Computed values

In experiments on Ni2Ga3 (P-3m1), the volume is 13.89 Å³/atom (diffraction). We ran r²SCAN on trigonal Ni2Ga3 (P-3m1) and found that its volume is 13.6 Å³ per atom. When unstrained CoSi2 (Fm-3m) is measured, the volume is 12.87 Å³/atom (diffraction). We ran r²SCAN on fluorite-type CoSi2 (Fm-3m) (uniaxial [001] strain of -0.75%) and found that its volume is 12.5 Å³ per atom.